[RS-DDH] wurtzite InP, -0.8% biaxial strain in the (10-10) plane: calculated band gap = 1.27 eV [experiment: InP (P63mc): band gap = 1.42 eV (nanostructure, 300 K, photoluminescence)]
[HSE] intermetallic Ta3Pt2Ni [P2_1/m, monoclinic], on the lattice of Zr3Pt2Ni: calculated band gap = 0.00 eV
[WC] lead tantalum niobium oxide Pb4TaNbO9 [P3c1, trigonal]: calculated band gap = 1.94 eV
[N12] Ca8Te3SeH8 [C2/m, monoclinic]: calculated band gap = 1.16 eV